Computed values

Ti2O3F (P4/mmm) was studied in DFT (PBEsol), where its E_f equals -3.11 eV atom⁻¹.
palladium(II) oxychloride (I41/amd) was studied in HSE06 hybrid DFT, where its atomic volume equals 20.2 Å³ per atom.
Within r2SCAN+rVV10 with independent particles and r2SCAN+rVV10's gap, magnesium indium telluride (I-42m) is found to have an independent-particle electronic dielectric constant of 8.29 and a polarization anisotropy of the absorption onset of 0.27 eV.
Cd3Te3O8Cl2 (P21212) was studied in r2SCAN+D4, where its atomic volume equals 16.2 Å³ per atom.
Within HSE06 hybrid DFT, TlCrSe2 (R3m) is found to have a bandgap calculated with the HSE06 hybrid functional of 0.00 eV.
Rb2(Cl3)(ClO4) (I-42m) was studied in HSE06 hybrid DFT, where its magnetic moment equals 0.00 μB per atom.
YAgTe2 (P3m1) was studied in HSE06 hybrid DFT, where its theoretical electronic band gap equals 1.79 eV.
Na4Cd2As2O (I4/mmm) was studied in HSE06 hybrid DFT, where its E_f equals -0.69 eV atom⁻¹.
Lu2ZrO2I4 (P3m1) was studied in optB86b-vdW, where its E_f equals -2.11 eV atom⁻¹.
Within DD-r2SCANH, Ho(IO3)3 (R-3) (remark: 4f levels left out) is found to have a theoretical electronic band gap of 6.70 eV.
NaHSe (R-3m) was studied in r2SCAN+rVV10, where its bulk elastic modulus equals 22 GPa.
Within r2SCAN+rVV10, trititanium pentoxide (Immm) is found to have a magnetic moment of 0.00 μB per atom.
Cs2W2O7 (P-3m1) was studied in r2SCAN meta-GGA, where its ε_inf equals 2.31, its lowest optical phonon frequency at Γ equals 22 cm^-1 and its highest zone-centre phonon wavenumber with the longitudinal-optical (LO) correction equals 1008 cm^-1.
BaY2NiO5 (Immm) was studied in r2SCAN+U, where its theoretical direct band gap equals 2.96 eV. As measured, it has a band gap of 2.3 eV (photoemission and inverse photoemission).
Within r2SCAN meta-GGA, CaMgGa (P-62m) is found to have a spectral bandwidth of optical hyperbolicity of 0.00 eV, a CIELAB chroma C*ab of 3, a CIELAB lightness of 82, a redness (a*) of 3, a b* of 0.00 and a plasma energy (minimum over polarisation directions) of 3.31 eV.
barium metatantalate (P-31m) was studied in PBEsol, Reuss's bound at 300 K, where its PBEsol Reuss bulk modulus KR at 300 K equals 80.7 GPa.